DFT results

We ran r2SCAN on In2HfN3 in P-3m1 and found that its density of states within about 0.2 eV of the Fermi energy is 0.286 states/eV per atom.
When Ti2Ru in Cmcm is calculated with rev-vdW-DF2 (remark: doubtful: it includes the strain energy of another functional's geometry), the formation enthalpy is -0.54 eV per atom.
We ran PBEsol on ordered Cd$_{0.5}$Mg$_{0.5}$S$_{0.5}$Se$_{0.5}$ in #8 and found that its static dielectric constant ε$_{0}$ is 8.4.
When CsIrTe2 in P-3m1 is calculated with PBEsol (remark: doubtful), the average electronic part of the relative permittivity is 12.60 and the long-wavelength index of refraction (isotropic average) is 3.550.
When strontium zirconate in #194 is calculated with PBEsol, the max. Γ phonon freq. (computed cell) is 871.3 cm-1.
We ran HSE12s on Sc$_{9}$Ni$_{2}$Pd in #71 and found that its density of states within about 0.4 eV of the Fermi energy is 0.793 states/eV per atom and its alloy formation enthalpy from the Immm parent compounds Sc$_{3}$Ni and Sc$_{3}$Pd is 5.416 meV atom⁻¹.
When WTa2Mo3 in Cmm2 is calculated with EAM (force field), the lowest ω$_{opt}$(Γ) (< 0 if imaginary) is 56.33 cm-1.
We ran r2SCAN on CdGeBi2 in I-42d (on the lattice of CdPbBi2) and found that its lowest ω$_{opt}$(Γ) (< 0 if imaginary) is 28.03 cm-1.
We ran PBEsol on ordered Ge$_{0.625}$Si$_{0.375}$ in #38 and found that its formation enthalpy is 0.01 eV per atom.
We ran HISS on BaAg3Pb in I4mm and found that its calculated energy band gap is 0.00 eV.
When LuAl in #221 is calculated with optB86b-vdW, the cell volume per atom is 21.2 Å³ per atom.
When Nb$_{2}$NiAl$_{3}$ in #194 is calculated with r2SCAN, the a is 5.126 angstrom, the c-axis lattice parameter is 7.795 angstrom, the density is 6.093 g/cm^3 and the avg. NN distance r$_{NN}$ is 2.571 angstrom.
When quaternary Heusler MnCoNiSn (biaxially strained by -1% in the (001) plane) is calculated with HSE06, the total magnetic moment per atom is 1.51 Bohr magnetons per atom. Experiment gives unstrained MnCoNiSn (F-43m) a saturation moment per atom of 1.2 μB (5 K, magnetisation isotherm to 50 kOe).
We ran PET-MAD-S 1.6+D3(BJ) (machine-learned potential) on ordered In$_{0.5}$Ga$_{0.5}$S$_{0.75}$Se$_{0.25}$ in #156 (pressurized to 4.5 GPa) and found that its cell volume per atom is 22.2 Å³ per atom.
We ran LDA on Ca$_{3}$SnS$_{4}$ in #47 (cell parameters taken from Ca$_{3}$GeS$_{4}$) (remark: doubtful: the gap is so narrow that the bands may be crossed or inverted) and found that its calculated E$_{g}$^dir is 0.252 eV.
When L12 Fe$_{3}$Ga in #221 (biaxially strained by +1% in the (001) plane) is calculated with vdW-DF2, the cell volume per atom is 13.1 Å³ per atom. Measurements on unstrained Fe3Ga (Pm-3m) find a volume of 12.45 Å³/atom (diffraction).
When Ba2LiAuAs2 in P-6m2 (+2% biaxial strain in the (10-10) plane) is calculated with r2SCAN+rVV10, the cell volume per atom is 27.7 Å³ per atom.
We ran SevenNet-l3i5 (machine-learned potential) on CaBeZn$_{2}$O$_{4}$ in #121 and found that its Voigt–Reuss–Hill shear modulus is 34.18 GPa, its Young's modulus (Voigt–Reuss–Hill average) is 91.36 GPa, its stiffness matrix element C11 is 244.2 GPa, its stiffness matrix element C12 is 102.7 GPa, its stiffness matrix element C13 is 110.6 GPa and its stiffness matrix element C33 is 80.03 GPa.
We ran HSE06 on La$_{3}$FeBi in #160 and found that its cell volume per atom is 29.2 Å³ per atom.
We ran PET-MAD-S 1.6+D3(BJ) (machine-learned potential) on Ra$_{3}$SrO$_{4}$ in #65 and found that its cell volume per atom is 21.6 Å³ per atom.
We ran OFR2 on RbCuSe in #194 (cell parameters taken from KCuSe) and found that its calculated E$_{g}$^dir is 0.638 eV.
When lithium hafnium chloride in #148 is calculated with optB88-vdW (remark: doubtful), the m$_{e}$* is 3.14 m0.
When Bi$_{4}$As$_{2}$Se$_{3}$ in #164 is calculated with DSH, the calculated E$_{g}$^dir is 0.573 eV.
We ran PBEsol on SrZn5 in P6/mmm (on the lattice of SrPt5) and found that its lowest ω$_{opt}$(Γ) (< 0 if imaginary) is 87.98 cm-1.
We ran BLYP on CsAuH3 in I4/mmm and found that its cell volume per atom is 22.2 Å³ per atom.
When SrSn2Br5Cl in Cm (on the lattice of SrPb2Br5Cl) is calculated with AM05, the calculated energy band gap is 2.62 eV.
We ran DD-r2SCANH on SbAsS2F2 in Pmn21 and found that its calculated energy band gap is 2.28 eV.
When SrBiAsO$_{6}$ in #149 (ε$_{biax}$ = +2.4% in the (0001) plane, all other strains zero) is calculated with HSE06, the calculated E$_{g}$^dir is 3.013 eV, the ΔE vs. the undeformed cell is 16.80 meV atom⁻¹ and the mean in-plane stress σ$_{∥}$ (positive = tensile) is 7.553 GPa.
We ran HISS+SOC on TiRuCoP$_{2}$ in #119 (cell parameters taken from ScRuCoP$_{2}$) and found that its density of states within about 0.2 eV of the Fermi energy is 0.270 states/eV per atom.
We ran PBEsol on Rb$_{2}$SrCd$_{2}$S$_{4}$ in #12 (biaxially strained by +1% in the (001) plane) (remark: without LO-TO splitting) and found that its highest-frequency Γ mode without LO–TO splitting is 290 cm-1.
When AgTl$_{2}$AsS$_{2}$ in #119 (pressurized to 1 GPa) is calculated with LDA, the calculated energy band gap is 0.00 eV.
When Ti$_{5}$Ga in #65 (under uniaxial strain of +3% in the [001] direction, other dimensions fixed) is calculated with HISS, the calculated energy band gap is 0.00 eV.